crystal, symmetry, theory, V/N [Å³ per atom], observed
marcasite-type FeSe2, "Pnnm, No. 58", HSE06+D3, 15.8, volume 16.58 Å³/atom (diffraction)
zinc blende MnS, -, vdW-DF2, 22.1, volume 21.95 Å³/atom (diffraction)
ordoñezite (ZnSb2O6), -, HSE06 hybrid DFT, 11.3, volume 11.19 Å³/atom (diffraction)
α-PdSn2, -, DFT (PBE), 22.5, volume 21.37 Å³/atom (diffraction)